Simulation summary

crystal & space group & functional & remark & result & observed \\
\hline
ordered In$_{0.6}$Al$_{0.4}$As$_{0.6}$Sb$_{0.4}$ & R3m, no. 160 & MACE-MPA-0 (machine-learned potential) & without LO-TO splitting & highest optical phonon frequency at Γ 324 cm^-1 & - \\
In2 Ni1 Y1 & Cmcm, no. 63 & PBEsol & - & V/N 20.0 Å³ per atom & volume 20.52 Å³/atom (diffraction) \\